| crystal | symmetry | case | method | remark | result | experimental value |
|---|---|---|---|---|---|---|
| IrNiCuAl intermetallic | F-43m, No. 216 | on the lattice of IrPtCuAl | SCAN | - | magnetization M 0.05 Bohr magnetons per atom | - |
| YAu2 | I4/mmm | - | r2SCAN | - | resistivity–mean free path product in the basal plane 17.23 10⁻¹⁶ Ω m²; ρ × λ parallel to the c axis 13.70 10⁻¹⁶ Ω m² | - |
| RhPdZnGe (rhodium palladium zinc germanide) | P4mm, No. 99 | - | HSE06 | doubtful: it includes the strain energy of another functional's geometry | E_form -0.58 eV/atom | - |
| CsTaOBrCl3 | P1 | - | HSE06 | doubtful: it includes the strain energy of another functional's geometry | E_mix (ref. CsTaOCl4 and CsTaOBr4, both C2) 1.245 meV atom⁻¹ | - |
| ZnTe (zinc telluride) | R-3m, No. 166 | - | r2SCAN+D3(BJ) | - | density 5.763 g/cc; mean NN distance 2.641 Å; unit cell dimension a 4.275 Å; mean Zn-site bond distance (CN = 4) 2.677 Å | ZnTe (sphalerite type, F-43m): density = 5.641 g/cm³ (298 K, X-ray diffraction) |
| NbWSSe3 | P3m1, No. 156 | at 2 GPa | r2SCAN+D3(BJ) | - | average DOS within approximately ±0.2 eV of the Fermi level 0.441 states/eV per atom | - |
| AgAlSTe | I212121, No. 24 | - | r2SCAN-L | - | calculated bandgap 1.35 eV | - |
| ordered In0.75Al0.25Sb0.25P0.25As0.5 | Cm, No. 8 | - | r2SCAN | - | density 5.035 g/cc; mean NN distance 2.551 Å; unit cell dimension a 14.19 Å; lattice parameter b 4.283 Å; unit cell dimension c 7.425 Å; lattice parameter β (conventional cell) 99.81 degrees | - |
| NaMgBO3 | P-1 | - | LDA | - | volume 10.1 A^3/atom | NaMgBO3 (C2/c): volume = 10.02 Å³/atom (295 K, diffraction) |
| BaSrCdP2 (barium strontium cadmium phosphide) | Cmc21, No. 36 | on the lattice of BaSrZnP2 | HSE06 | - | calculated min. direct gap 1.649 eV | - |
| Hf2WSn3 intermetallic | R-3m, No. 166 | - | HSE06 | - | E_form 0.22 eV/atom | - |
| Cs2MgPbSe4 | I-42m | - | PBEsol | - | lowest Γ-point phonon frequency excluding acoustic modes (imaginary reported as negative) 47.36 cm^-1 | - |
| ordered GaAs0.75P0.25 | P-43m, No. 215 | - | r2SCAN | - | density 5.024 g/cc; mean NN distance 2.409 Å; unit cell dimension a 5.611 Å; average distance from P to its 4 nearest neighbors 2.388 Å; average distance from As to its 4 nearest neighbors 2.444 Å | - |
| CaZn2P2 (calcium zinc phosphide) | P-3m1, No. 164 | +3% biaxial strain in the (0001) plane | PBEsol+D3(BJ) | - | calculated bandgap 0.53 eV | - |
| BeCdSe2 (beryllium cadmium selenide) | Pmc21, No. 26 | - | r2SCAN | - | electron effective mass m* 0.17 mₑ | - |
| Ba4BiTeSBr | I-4m2, No. 119 | - | PBEsol | - | directional harmonic mean hole mass ⟨1/m_h*⟩⁻¹ 0.324 mₑ | - |
| rock-salt SrPo | - | - | PBEsol | - | direction-averaged optical dielectric constant 7.213; directionally averaged long-wavelength refractive index 2.686; double refraction (n_e − n_o) 0.000 | - |
| BaTa2S6 (barium tantalum sulfide) | P-31m, No. 162 | - | SevenNet-l3i5 (machine-learned potential) | - | E_form -1.24 eV/atom | - |
| Zr3GeO8 | Pmmm, No. 47 | - | r2SCAN | - | volume 12.1 A^3/atom | Zr3GeO8 (I-42m): volume = 10.91 Å³/atom (diffraction) |
| Cd2Zn3STe4 | R3m | - | PET-MAD-S 1.6 (machine-learned potential) | - | volume 29.2 A^3/atom | - |
| NaAgS | P4/nmm | - | HSE06 | - | calculated min. direct gap 1.271 eV | - |
| Ca3Zn2Ga intermetallic | P4/mmm, No. 123 | - | HSE06 | - | K_0 34 GPa | - |
| Ni2PdInSn2 intermetallic | Imma, No. 74 | - | HISS | - | calculated bandgap 0.00 eV | - |
| Ta3NbAsBi3 | Cm, No. 8 | - | MS1 | doubtful: it includes the strain energy of another functional's geometry | E_form 0.20 eV/atom | - |
| Hg5SeTe4 | Imm2 | - | r2SCAN | - | volume 34.2 A^3/atom | - |
| CsRbAuCl | F-43m | - | r2SCAN | - | lowest Γ-point phonon frequency excluding acoustic modes (imaginary reported as negative) 58.98 cm^-1 | - |
| YInAl2N4 (yttrium indium aluminum nitride) | I-4, No. 82 | +4.5% biaxial strain in the (001) plane | PBEsol | - | lowest Γ-point phonon frequency excluding acoustic modes (imaginary reported as negative) 165.6 cm^-1 | - |
| ordered Ga0.6Al0.4As0.8Sb0.2 | Imm2, No. 44 | - | PBEsol | without LO-TO splitting | maximum zone-center phonon frequency (no LO-TO splitting) 370 cm^-1 | - |
| Ti4TaV3Mn2 | Amm2 | +3% uniaxial strain along [100] | PBEsol | - | average DOS within approximately ±0.2 eV of the Fermi level 1.499 states/eV per atom | - |
| C16 Zr2Ni | I4/mcm | +2.25% uniaxial strain along [110] | EAM (force field) | without LO-TO splitting | maximum zone-center phonon frequency (no LO-TO splitting) 263 cm^-1 | - |
| KRbSiF2Cl4 | Cm, No. 8 | - | WC | doubtful | directional harmonic mean hole mass ⟨1/m_h*⟩⁻¹ 1.440 mₑ | - |
| CsScCdCl6 (cesium scandium cadmium chloride) | P312, No. 149 | - | LDA | - | G_H 6.11 GPa; modulus of elasticity (Hill average) 16.66 GPa; C11 35.42 GPa; C12 20.52 GPa; C13 17.14 GPa | - |